Calculated properties

At the DFT-HSE06 level, Co1 Ni3 (space group I4/mmm, No. 139) (remark: doubtful: the cell isn't fully relaxed) shows a volume of 11.2 Å³/atom. At the TASK level, Ga2 Na2 O2 S1 Se1 (space group Pm, No. 6) shows a mean electron mass of 0.35 m_e. At the r2SCAN+rVV10 level, Li1 Pb1 Rh1 Ti1 (space group F4̄3m, No. 216) (under 2.5 GPa pressure) shows a computed band gap of 1.21 eV. According to DFT-PBEsol, Co2ZrGe2 (space group I4/mmm) (+1.6% biaxial strain in the (110) plane) (remark: without LO-TO splitting) has a top optical phonon of 332 cm-1. According to DFT (LDA), As1 In1 O4 (space group I4₁/a, No. 88) (remark: doubtful) has a hole mass (harmonic mean over directions) of 2.671 m_e. At the DFT-PBEsol level, Cd1 Pd7 (space group Fm3̄m, No. 225) (remark: without LO-TO splitting) shows a top optical phonon of 229 cm-1. According to r2SCAN+D3(BJ), Ta2Se (space group P4/nmm) (-2.4% uniaxial strain along [110]) has a volume of 18.5 Å³/atom. Measurements on unstrained Ta2Se (P4/nmm) find a volume of 18.67 Å³/atom (diffraction). At the DFT-r2SCAN level, Al3 As7 Ga2 In2 (space group R3m, No. 160) shows a hole mass (harmonic mean over directions) of 0.194 m_e. According to PET-MAD-S 1.6 (machine-learned potential), L12 TaCo₃ ((111) in-plane biaxial strain of +0.8%) (remark: without LO-TO splitting) has a top optical phonon of 259 cm-1. At the TPSS level, ordered Sr₀.₅Ca₀.₅N₆ (space group F222, No. 22) (remark: doubtful: it includes the strain energy of another functional's geometry) shows an energy of mixing from SrN6 and CaN6 in the Fddd structure of 1.877 meV/atom. According to DFT-r2SCAN, Nb1 Pd8 Ti3 (space group Immm, No. 71) has a density of states within about 0.4 eV of the Fermi level of 0.518 states/eV per atom and a highest zone-centre vibration of the computed cell of 243.9 cm⁻¹. At the DFT-PBEsol level, CsCaLaCl6 (space group P312) shows a computed smallest direct gap of 4.856 eV. According to DFT-HSE06, Ir1 Ru2 Sc3 (space group P4/mmm, No. 123) (in the Sc₃Ru₂Ni lattice) has a density of states within about 0.2 eV of the Fermi level of 0.395 states/eV per atom. At the HSE12 level, Al1 Ir2 Si1 Sr2 (space group P4mm, No. 99) ((001) in-plane biaxial strain of -1.5%) shows a lowest optical phonon at the zone centre (negative if imaginary) of 102.2 cm⁻¹. According to r2SCAN+D3(BJ), Ba1 I5 La1 (space group C2/c, No. 15) (remark: doubtful: it includes the strain energy of another functional's geometry) has an energy of formation of -2.15 eV/atom. At the PBEsol+D3(BJ) level, wurtzite CdTe (space group P63mc) (+1% biaxial strain in the (11-20) plane) shows a volume of 33.5 Å³/atom. Measurements on unstrained CdTe (F-43m) find a volume of 34.01 Å³/atom (diffraction). At the PET-MAD-S 1.6+D3(BJ) (machine-learned potential) level, Ga1 O4 V1 (space group Cmcm, No. 63) shows a volume of 11.4 Å³/atom. At the DFT-PBEsol level, CdZnTe2 (space group Pmm2) (-1% biaxial strain in the (001) plane) shows a lowest optical phonon at the zone centre (negative if imaginary) of 27.15 cm⁻¹. At the PBEsol+DMFT level, MgTiAu2 (space group P63/mmc) (on the lattice of MgScAu2) shows a largest lasting moment of a d shell in the paramagnet of 0.567 μB, a largest instantaneous moment of a d shell of 1.820 μB and a mass enhancement of the quasiparticles of 1.483. At the PBEsol+D3(BJ) level, ordered Ga₀.₅Al₀.₅P₀.₇₅Sb₀.₂₅ (space group Amm2, No. 38) (remark: doubtful: it includes the strain energy of another functional's geometry) shows an energy of formation of -0.27 eV/atom. At the r2SCAN+SOC level, Ta2NbMo2Rh (space group I4/mmm) shows a density of states within about 0.4 eV of the Fermi level of 0.630 states/eV per atom and an energy of mixing from Ta3Mo2Rh and Nb3Mo2Rh in the P4/mmm structure of 1.836 meV/atom. According to HSE06+D3(BJ), ordered GaTe₀.₂₅Se₀.₂₅S₀.₅ (space group Cm, No. 8) ((100) in-plane biaxial strain of +2%) has a computed band gap of 1.24 eV. According to HISS, ordered Sc₀.₁₂₅In₀.₇₅Ga₀.₁₂₅N (space group P3m1, No. 156) has a computed smallest direct gap of 1.845 eV. At the DFT-PBEsol level, half-Heusler LiZnAs (remark: without LO-TO splitting) shows a top optical phonon of 330 cm-1. According to r2SCAN+rVV10, L12 CrPd₃ ([001] axis strained uniaxially by -1%) has a net moment of 0.00 μB/atom. At the DFT-HSE06 level, In1 La1 Zn4 (space group Cmmm, No. 65) shows a bulk modulus of 69 GPa. According to DFT-PBEsol, Ag1 Sr2 Zn1 (space group Amm2, No. 38) has an energy of formation of -0.23 eV/atom. At the PET-OMAD-S (machine-learned potential) level, As1 Pd1 Y1 (space group P6₃mc, No. 186) shows a bulk modulus of 102 GPa. According to PET-OMat-S (machine-learned potential), ordered AlAs₀.₂₅Sb₀.₇₅ (space group Amm2, No. 38) has an elastic Debye temperature of 294.1 K. According to DFT-r2SCAN, Sn1 V1 (space group R3̄m, No. 166) has an energy of formation of 0.35 eV/atom. According to r2SCAN+rVV10, Ca1 O6 Sn1 Y2 (space group R3, No. 146) (remark: doubtful) has a hole mass (harmonic mean over directions) of 2.340 m_e. According to HSE06+D3(BJ), Te3 Ti1 (space group P2₁/m, No. 11) (under 4 GPa pressure) has a density of states within about 0.2 eV of the Fermi level of 0.225 states/eV per atom.